The (111) facet of Ge-I (slab thickness 16.6 Å, H-passivated) was studied in r²SCAN, where its ionization potential equals 4.6 eV.
The (100) facet of In2O3 (space group C2/m, No. 12) (11.6 Å thick) was studied in PW91, where its calculated band gap equals 0.8 eV. In experiments on bulk In2O3 (cubic, Ia-3), the band gap is 2.8 eV (direct).
Within GGA-PBEsol, the (11-20) facet of ordered In0.5Al0.5N (space group R3m, No. 160) (9.9 Å thick) is found to have a calculated band gap of 0.9 eV. As measured, In0.5Al0.5N (alloy, wurtzite, P63mc) has an optical gap of 2.56 eV (film, sputtered on sapphire, degenerate n-type 10^20-10^21 cm-3, Burstein-Moss shifted).
Within r²SCAN, the (110) facet of NiRu3 (space group Cmc2_1, No. 36) (9.0 Å thick) is found to have an E_vac − EF of 4.8 eV.
SSeSn (space group C2/m, No. 12) was studied in LDA, where its calculated band gap equals 0.6 eV. Measurements on SSeSn (alloy, P-3m1) find a band gap of 1.59 eV (nanostructure, diffuse reflectance).
Within GGA-PBEsol, the (11-20) surface of CdCuSe2 (space group R3m) (4.0 Å film) is found to have an E_vac − EF of 5.7 eV.
Within r²SCAN+D3(BJ)-ATM+SOC, a 2D sheet of 1T-Te2Ti (thickness 1 layer) is found to have an E_vac − EF of 4.9 eV. In experiments on Te2Ti (1T-CdI2 type, P-3m1), the work function is 5.5 eV ((001) face, very-low-energy electron diffraction).
C3NbTa2 (space group Immm, No. 71) was studied in PBE+rVV10L, where its calculated band gap equals 0.0 eV.
As2Mg6PSb (space group Fmm2, No. 42) was studied in GGA-PBEsol, where its ΔHf equals -0.5 eV atom⁻¹.
Within GGA-PBE, the (11-20) facet of C2SiTa (space group P3m1, No. 156) (4.8 Å thick) is found to have an average nearest-neighbour interatomic distance of 1.898 Å, a film thickness (nucleus to nucleus) of 3.367 Å and a shortest nearest-neighbor distance of 1.817 Å.
Within LDA, As5Ga2In4Sb (space group P3m1, No. 156) is found to have a calculated electronic gap between occupied and empty levels of 0.000 eV.
Within GGA-PBEsol, EuTe (space group Fm-3m) is found to have a mean atomic volume of 32 A^3/atom. Experimentally, EuTe (Fm-3m) has a volume of 35.68 Å³/atom (diffraction).
The (0001) facet of Co2Mn (space group P-3m1, No. 164) (11.9 Å thick) was studied in GGA-PBE (remark: doubtful), where its density of electronic states g(E) within roughly 0.2 eV on either side of the Fermi level equals 1.659 states/eV per atom.
The neutral Ge vacancy in ordered Ge0.5Sn0.5O2 (space group Cmmm, No. 65) (24 atoms per supercell) was studied in r²SCAN, where its net spin magnetic moment per cell equals 4 Bohr magnetons and its largest on-site spin moment equals 0.517 Bohr magnetons.
Within MACE-MPA-0 (machine-learned potential), In substituting for Pt in CdF6Pt (space group R-3, No. 148) (substituted fraction x = 1/4) is found to have an energy of substitution of -3.9 eV.
Within PET-OMat-S (machine-learned potential), Cs4I12Pb3Sn (space group Pm, No. 6) is found to have a ΔHf of -1.2 eV atom⁻¹.
Neutral Be on the Ti site (next to 6 Be, 2 Ga and 6 Ti) in Be2GaTi3 (space group P-3m1, No. 164) (36-atom host supercell, chemical potentials taken from the elemental phases) was studied in GGA-PBEsol, where its energy of formation equals 0.4 eV.
Within GGA-PBEsol, HfLa4O14Zr3 (space group R-3m, No. 166) is found to have a calculated band gap of 3.9 eV.
The (110) facet of Hf2Pd (space group I4/mmm, No. 139) (6.9 Å thick) was studied in GGA-PBEsol, where its E_vac − EF equals 3.9 eV.
Within r²SCAN, In substituting for Si in β-MoSi2 (substituted fraction x = 1/18) is found to have an energy of substitution of 2.0 eV.
A neutral S interstitial in Hf2S3Se (space group P3m1) (24-atom cell) was studied in AM05, where its calculated width of the largest electronic gap close to EF equals 0.653 eV and its calculated electronic gap between occupied and empty levels equals 0.653 eV.
The (10-11) facet of trigonal Te (8.4 Å thick) was studied in HSE06, where its E_vac − EF equals 5.3 eV. In experiments on Te (P3121), the work function is 5 eV (photoelectric).
Within r²SCAN, a neutral Si vacancy (site 2 of 5) in TaSi5C6 (space group P3m1) (48-atom cell, from the pure elements) is found to have an energy of formation of 5.8 eV.
Within PET-OMAD-S (machine-learned potential), the (11-20) facet of ferroelectric LiO3Ta (10.3 Å thick) is found to have a surface energy of 1.3 J/m2.
The (010) facet of AlCu2InO4 (space group C2/m, No. 12) (4.6 Å thick) was studied in GGA-PBEsol, where its average nearest-neighbour interatomic distance equals 1.843 Å, its film thickness (nucleus to nucleus) equals 3.252 Å and its shortest nearest-neighbor distance equals 1.759 Å.
As2Ga2In4P3Sb (space group Cm, No. 8) was studied in r²SCAN (remark: doubtful: it includes the strain energy of another functional's geometry), where its ΔHf equals -0.3 eV atom⁻¹.
The neutral Hf vacancy in CHfN3Ti3 (space group R3m, No. 160) (32 atoms per supercell) was studied in optB88-vdW, where its density of electronic states g(E) within roughly 0.4 eV on either side of the Fermi level equals 0.333 states/eV per atom.
Within GGA-PBEsol, LaB2O4Br (space group P-1) is found to have a mean atomic volume of 14 A^3/atom.
Within GGA-PBEsol, neutral Si on the Nb site in NbSi2 (space group P3_212, No. 153) (27 atoms per supercell) is found to have a density of electronic states g(E) within roughly 0.4 eV on either side of the Fermi level of 0.327 states/eV per atom.
Within GGA-PBE, HfKLaO6Ti (space group F-43m, No. 216) is found to have a maximum phonon frequency at Γ (simulation cell) of 830.5 cm^-1.
K substituting for Ba in BaCs2HfS4 (space group P-3m1, No. 164) (substituted fraction x = 1/4) was studied in WC, where its density of electronic states g(E) within roughly 0.4 eV on either side of the Fermi level equals 0.741 states/eV per atom.
Pb substituting for Al in Al4As3P (space group P-43m) (1 in 16) was studied in GGA-PBE, where its net spin magnetic moment per cell equals 0.924 Bohr magnetons and its largest on-site spin moment equals 0.099 Bohr magnetons.